1. perovskite KMgF3 [Pm-3m]: DFT-r2SCAN heat of formation -3.58 eV per atom
2. Cu₃Ga₅Y₂ [Ibam]: DFT-r2SCAN heat of formation -0.54 eV per atom
3. H5BNCl [Cmc21]: r2SCAN+rVV10 heat of formation -0.55 eV per atom
4. Si₄Sr₃ [Immm]: DFT-r2SCAN heat of formation -0.48 eV per atom
5. Cu₃LiNi₂ [R3̄m]: DFT-r2SCAN heat of formation 0.01 eV per atom
6. Er2Rh3Ga5 [Ibam]: DFT-r2SCAN heat of formation -0.87 eV per atom
7. ScRh3As [I4mm]: DFT-r2SCAN heat of formation -0.65 eV per atom
8. calcium-ferrite-type CaGa2O4 [Pnma]: DFT-r2SCAN heat of formation -2.45 eV per atom
9. KSbTeO6 [P-6c2]: r2SCAN+rVV10 heat of formation -1.54 eV per atom
10. InN₃Zr₄ [P6₃/mmc]: DFT-r2SCAN heat of formation -1.59 eV per atom
11. O₃ScSi [P3̄1m]: DFT-r2SCAN heat of formation -3.16 eV per atom
12. ordered Hf₀.₅Zr₀.₅N [R3̄m]: DFT-r2SCAN heat of formation -1.92 eV per atom
13. Br₃CaLi [P2₁/m]: r2SCAN+rVV10 heat of formation -2.06 eV per atom
14. CdHf₃Pd₁₂ [P4/mmm]: DFT-r2SCAN heat of formation -0.76 eV per atom
15. SrGeSe2 [P21/c]: r2SCAN+rVV10 heat of formation -1.29 eV per atom
16. Cl₆SSn₄ [Cm]: r2SCAN+rVV10 heat of formation -1.06 eV per atom
17. Y3CuSiS7 [P63]: r2SCANh heat of formation -1.81 eV per atom
18. Pd₂ScSn₂ [Pmmn]: r2SCAN+rVV10 heat of formation -0.73 eV per atom
19. Bi₄NbTi₄ [I4/m]: DFT-r2SCAN heat of formation -0.24 eV per atom
20. HfSe₄Ta [C2/m]: r2SCAN+rVV10 heat of formation -1.20 eV per atom
21. La11LuIn20O48 [F222]: DFT-HSE06 heat of formation -2.32 eV per atom
22. CLa₈O₂₈Si₈ [P1], spin-paired calculation: DFT-r2SCAN heat of formation -3.29 eV per atom
23. ThAl2 [P63/mmc]: r2SCAN+rVV10 heat of formation -0.45 eV per atom; vs experimental value: ThAl2 (P6/mmm): formation enthalpy -140 kJ/mol (298 K, direct synthesis calorimetry)
24. Rh₇Ru₅ [Cmmm]: DFT-r2SCAN heat of formation 0.03 eV per atom
25. kotulskite (PdTe): DFT-r2SCAN heat of formation -0.36 eV per atom; vs experimental value: formation enthalpy -9 kcal/mol (298 K)
26. CoPdSi [P4/nmm]: revTPSS heat of formation -0.59 eV per atom
27. Ti2ReZn [Fm-3m]: DFT-r2SCAN heat of formation -0.36 eV per atom
28. InO₉V₃ [C2/c]: DFT-r2SCAN heat of formation -2.38 eV per atom
29. BaIn₄Se₇ [Pmn2₁]: r2SCAN+rVV10 heat of formation -0.98 eV per atom
30. ZrGa3 [Pm-3m]: DFT-r2SCAN heat of formation -0.48 eV per atom
31. Al₂₄Ca₁₅HgO₅₂ [R3m]: DFT-r2SCAN heat of formation -3.22 eV per atom
32. BiC₈La₈Zn₇ [Cm]: DFT-r2SCAN heat of formation -0.39 eV per atom